First-principles data

1. ordered SnS0.5Se1.5 in P-1: r2SCAN+D3(BJ) formation energy per atom -0.47 eV atom⁻¹
2. Ta2B in I4/mcm: HSE06 average DOS within approximately ±0.2 eV of the Fermi level 0.342 states/eV per atom
3. Ba2FePbF6 in P4/mmm: PBEsol crystallographic density Dx 5.700 g/cc, mean NN distance 2.338 Å, lattice parameter along the a axis 4.634 Å, length of lattice vector c 8.840 Å, d_avg (F site to first-shell neighbours) 2.243 Å
4. post-perovskite Fe2O3 in Cmcm, +2.4% biaxial strain in the (010) plane, other dimensions held: PBEsol magnetic moment per atom 1.20 μ_B/atom; vs expt.: unstrained Fe2O3 (γ): saturation moment per atom = 0.48 μB (0 K)
5. Y2AgGe6 in Amm2: SevenNet-l3i5 (machine-learned potential) formation energy per atom -0.34 eV atom⁻¹
6. praseodymium oxytelluride in P-3m1: MACE-MPA-0 (machine-learned potential) V/N 22.2 A^3/atom; vs expt.: Pr2O2Te (I4/mmm): volume = 21.16 Å³/atom (diffraction)
7. cadmium disulfate in P-1: TASK (remark: doubtful) reciprocal of the direction-averaged inverse hole effective mass 3.473 mₑ
8. CuAgZnBr4 in P1, P1 order with 67% unlike pairs: PBEsol conduction-band effective mass 0.23 mₑ
9. Fe2AuCo2NiGa2 in P-4m2: vdW-DF-cx magnetic moment per atom 0.97 μ_B/atom
10. FeC6Ge2N6 in P-3: r2SCAN+rVV10 (remark: doubtful: the cell's symmetry or starting geometry may have kept it from a lower structure) V/N 15.6 A^3/atom
11. Ti2MoGe6 in C222: PBEsol average DOS within approximately ±0.2 eV of the Fermi level 0.333 states/eV per atom
12. CrMo2O8 in P-3m1: LDA (remark: doubtful: it includes the strain energy of another functional's geometry) formation energy per atom -2.11 eV atom⁻¹
13. TiSiP in P4/nmm: r2SCAN elastic tensor component C33 295.1 GPa, elastic tensor component C44 54.53 GPa, νH 0.240, isotropic aggregate VP 8.123 km s⁻¹, vt (polycrystal) 4.753 km s⁻¹, elastic-constant Debye temperature TD 639.9 K
14. Mg5Au3 in Cmmm: optPBE-vdW V/N 18.9 A^3/atom
15. NaAg3HfS4 in Ima2: MS0 reciprocal of the direction-averaged inverse hole effective mass 1.443 mₑ
16. MnReB8 in P2/m: SCAN+rVV10 magnetic moment per atom 0.08 μ_B/atom
17. copper zinc silicon selenide in Pmn21: rSCAN calculated energy gap 0.91 eV; vs expt.: band gap = 2.2 eV (wurtz-stannite, indirect, E parallel to c, extrapolated to 0 K)
18. RuNi3Cu4 in Cmm2: vdW-DF-C09 average DOS within approximately ±0.2 eV of the Fermi level 1.223 states/eV per atom, spin polarization near the Fermi level -28.87 %, max. atomic spin moment ms 0.326 μ_B
19. C14H4Cl6N4 in P-1: PET-MAD-S 1.6+D3(BJ) (machine-learned potential) lowest Γ-point phonon frequency excluding acoustic modes (imaginary reported as negative) 44.54 cm-1
20. C16H28CuN2O2 in C2/c, -2.25% biaxial strain in the (100) plane: r2SCAN+D4 (remark: doubtful) reciprocal of the direction-averaged inverse hole effective mass 6.332 mₑ
21. SrPdFeSb2 in F222: PBEsol V/N 22.5 A^3/atom
22. xenon in Fm-3m: optB88-vdW calculated minimum vertical band gap 6.031 eV; vs expt.: Xe (solid, Fm-3m): band gap = 9.33 eV
23. ordered Lu2Sn0.5Si0.5S in I-4m2: rev-vdW-DF2 average DOS within approximately ±0.2 eV of the Fermi level 0.228 states/eV per atom
24. Sr2VNbO6 in C2/m, spins alternating (010) planes: HSE06 (remark: doubtful) calculated energy gap 1.07 eV
25. MnPd5 in Amm2, +1.5% uniaxial strain along [100]: PBEsol (remark: doubtful: the result may have an error that comes from the set-up or the analysis) max. atomic spin moment ms 3.920 μ_B
26. La2Ni2O5 in Pbam: PBEsol formation energy per atom -2.33 eV atom⁻¹
27. CuFeBr2I2 in P1, +2% biaxial strain in the (001) plane, other dimensions held: HSE06 mean NN distance 2.453 Å, shortest bond length from Cu to its first coordination sphere 2.501 Å, largest Cu–ligand distance in the first coordination shell 2.613 Å
28. Sr2Bi2S7 in Imma, at 2 GPa: r2SCAN (remark: doubtful: the cell's symmetry or starting geometry may have kept it from a lower structure) average DOS within approximately ±0.4 eV of the Fermi level 0.239 states/eV per atom
29. Pt3In in I4/mmm, +0.8% uniaxial strain along [110]: r2SCAN mean transverse strain ε_trans -0.306 %
30. In4NP2Sb in Pmm2: HSE06 average DOS within approximately ±0.2 eV of the Fermi level 0.069 states/eV per atom
31. ordered In0.5Ga0.5AlO3 in Cm: r2SCAN lattice parameter along the a axis 11.68 Å, lattice parameter b 3.010 Å, length of lattice vector c 6.149 Å, crystallographic density Dx 5.332 g/cc, mean NN distance 1.872 Å, β (conventional cell) 105.5 degrees
32. ordered Cu2NiSi0.5Ge0.5O5 in Cm, +2.25% uniaxial strain along [001]: PBEsol+DMFT largest screened d-shell local moment in the paramagnetic phase 1.886 μ_B, largest instantaneous d-electron local moment 1.916 μ_B